Compound; Space group; Case; Theory; Calculated band-gap energy [eV]; expt.
tetragonal ordered Al0.5Ga0.5N; P-4m2, no. 115; 3/3 superlattice; LAK; 3.3; -
cubic BAs; F-43m; -; MGGAC; 1.8; band gap = 1.83 eV (zincblende, single crystal, UV-Vis transmission)
monoclinic AuGeInS2Se2; C2, no. 5; 3/3 superlattice; HSE06; 1.6; -
rhombohedral gallium bismuth aluminum oxide GaBiAl2O6; R3, no. 146; 1/1 superlattice; GGA-PBEsol; 2.5; -
tetragonal titanium dioxide; I4_1/amd, no. 141; -; LDA; 3.2; TiO2 (phase not stated): band gap = 3.2 eV
rhombohedral platinum diselenide; R-3m, no. 166; -; LDA; 0.3; PtSe2 (1T, P-3m1): band gap = 0.62 eV (film, bilayer, scanning tunneling spectroscopy)
triclinic ordered ZnSnP0.5Sb0.5Bi; P1, no. 1; -; PBEsol+D3; 0.0; -
monoclinic ordered Mg0.75Zn0.25Se0.5S0.5; Pm, no. 6; 2/2 superlattice; HSE06; 3.4; -